Calculated properties

tetragonal ordered Ge0.5Si0.5C (P-4m2, no. 115), +2.4% biaxial strain in (001), no Poisson relaxation / r2SCAN+D3(BJ) / calculated direct band gap: 2.097 eV
monoclinic Al2In2NP2As (Pm, no. 6) / MACE-MPA-0 (machine-learned potential) / polycrystalline longitudinal elastic wave velocity vl: 5.297 km s⁻¹ / polycrystalline transverse sound velocity: 2.710 km s⁻¹ / Debye temperature from elastic constants: 327.8 K
monoclinic Sb3GaS4Te2 (Cm, no. 8) / rVV10 / mean shortest distance from S to any other atom: 2.447 Å
monoclinic CdSbO2F (P21/m, no. 11), (100) plane strained biaxially by +0.5% / SevenNet-l3i5+D3(BJ) (machine-learned potential) / energy relative to the unstrained structure: 0.293 meV per atom / average in-plane stress (σxx + σyy)/2 (tensile > 0): 0.602 GPa
rhombohedral YScSe2 (R3m, no. 160) / r²SCAN (remark: doubtful) / basal-plane ρe-ph at 300 K: 51.13 uOhm cm / e-ph resistivity at 300 K (I ∥ c): 98.45 uOhm cm / electron-phonon coupling constant λ: 0.169 / electron mean free path at 300 K: 9.460 nm
tetragonal AuAg2In (I4/mmm, no. 139) / r²SCAN / resistivity ρ at 300 K: 6.4 uOhm cm
wurtsalt ZnZrN2, pressurized to 10 GPa / r²SCAN / lattice constant a: 3.233 Å / c: 5.192 Å / calculated density: 6.524 g cm⁻³ / average nearest-neighbor distance: 2.003 Å / smallest first-neighbour distance of nitrogen: 1.903 Å / maximum first-shell bond length around nitrogen: 2.304 Å
cubic NbMn4In (F-43m, no. 216) / MS-B86bl / magnetic moment: 0.69 μB per atom
inverse spinel Fe3O4, pressurized to 15 GPa / PBEsol / DOS within ~0.4 eV of EF: 0.818 states/eV per atom / spin polarization P close to the Fermi level: -89.91 %
tetragonal Ba2Lu2O5 (P4/mmm, no. 123), +3% biaxial strain in (001), no Poisson relaxation / LDA / calculated bandgap energy: 1.91 eV
trigonal AcF2I (P-3m1, no. 164), under uniaxial strain of -0.8% in the [1-100] direction / r2SCAN+rVV10 / calculated direct band gap: 4.824 eV
Li2Cu2TiS4 (I-42m) / PBEsol / frequency of the lowest Γ-point optical mode (negative values denote imaginary frequencies): 86.92 1/cm / average high-frequency dielectric constant: 6.035 / mean κ_lat (T = 300 K): 3.979 W m⁻¹ K⁻¹ / lattice thermal conductivity perpendicular to the c axis at 300 K: 4.971 W m⁻¹ K⁻¹ / c-axis lattice thermal conductivity at 300 K: 1.996 W m⁻¹ K⁻¹ / average κL at 300 K (isotopically pure): 4.002 W m⁻¹ K⁻¹
tetragonal CsLiO (P4/nmm, no. 129) / TPSS (remark: doubtful: it relaxed to a cell whose proportions differ from the given one's by over 8%) / harmonic mean of the directional hole effective masses: 2.416 m₀
ZrRh2Li (P4/mmm), +3.6% shear strain between [110] and [001] / HSE06 (remark: without LO-TO splitting) / ω_max(Γ): 453 1/cm
tetragonal WRu2Ge (P4/mmm, no. 123) / HSE06 / Debye temperature from elastic constants: 417.4 K
orthorhombic ordered Cd0.5Zn0.5S (Pmn21, no. 31), at the lattice parameters of HgZnS2 / r²SCAN (remark: without LO-TO splitting) / ω_max(Γ): 317 1/cm
hexagonal PdMg5 (P-62m, no. 189) / r2SCAN+D3(BJ)-ATM / DOS within ~0.2 eV of EF: 0.353 states/eV per atom
Cs2PtF6 (Fm-3m) / PBEsol / Poisson's ratio (Voigt–Reuss–Hill average): 0.311 / polycrystalline longitudinal elastic wave velocity vl: 2.255 km s⁻¹ / polycrystalline transverse sound velocity: 1.181 km s⁻¹ / Debye temperature from elastic constants: 144.8 K
hexagonal Mo2RhC (P63/mmc, no. 194) / MACE-MPA-0 (machine-learned potential) / elastic modulus C44: 109.6 GPa / Poisson's ratio (Voigt–Reuss–Hill average): 0.320 / polycrystalline longitudinal elastic wave velocity vl: 5.644 km s⁻¹ / polycrystalline transverse sound velocity: 2.902 km s⁻¹ / Debye temperature from elastic constants: 413.7 K
cubic ordered AlSb0.75As0.25 (P-43m, no. 215) / r²SCAN / calculated density: 4.105 g cm⁻³ / average nearest-neighbor distance: 2.570 Å / lattice constant a: 6.053 Å / average distance between As and its 4 nearest neighbours: 2.518 Å / average distance between Sb and its 4 nearest neighbours: 2.657 Å
Ca2YAgSe4 (P2/m) / PBEsol (remark: doubtful) / average high-frequency dielectric constant: 7.531 / direction-averaged n(0): 2.744
orthorhombic Sn2Si2CGe3 (Pmm2, no. 25) / HSE06 / atomic volume: 21.3 Å3/atom
tetragonal K2SrMgBi2 (P-4m2, no. 115) / PBE0 / bulk modulus: 18 GPa
tetragonal Ti5Ru4Al (P4/mmm, no. 123) / SCAN+rVV10 / calculated bandgap energy: 0.00 eV
tetragonal Ca4GeS5 (I4, no. 79) / r²SCAN / Debye temperature from elastic constants: 418.4 K
tetragonal Ca2LaNbO6 (I4/m, no. 87) / r²SCAN / electron effective mass: 0.97 m₀
CrCdInF6 (P312), on the lattice of MoCdInF6 / HSE06 / calculated bandgap energy: 4.41 eV
tetragonal scheelite BiVO4 (I41/a) / CAM-B3LYP / frequency of the lowest Γ-point optical mode (negative values denote imaginary frequencies): -45.78 1/cm
cubic Li2O (Fm-3m, no. 225), under uniaxial strain of +1.6% in the [110] direction / PBE0 / calculated bandgap energy: 7.31 eV; vs lab value: unstrained Li2O (Fm-3m): band gap = 8.0 eV
tetragonal FePb2 (P42/mnm, no. 136) / PBEsol+DMFT (remark: not the ground state) / largest local d moment surviving at long times in the paramagnet: 1.698 μB / largest instantaneous d-shell magnetic moment: 2.265 μB / QP mass enhancement: 3.712
Rb4SeTe (R-3m), -3.6% biaxial strain in the (11-20) plane, other dimensions held / DD-RSH-CAM / calculated direct band gap: 4.003 eV
orthorhombic ordered In0.25Ga0.75Sb0.25As0.75 (Amm2, no. 38) / TPSSh / calculated direct band gap: 0.513 eV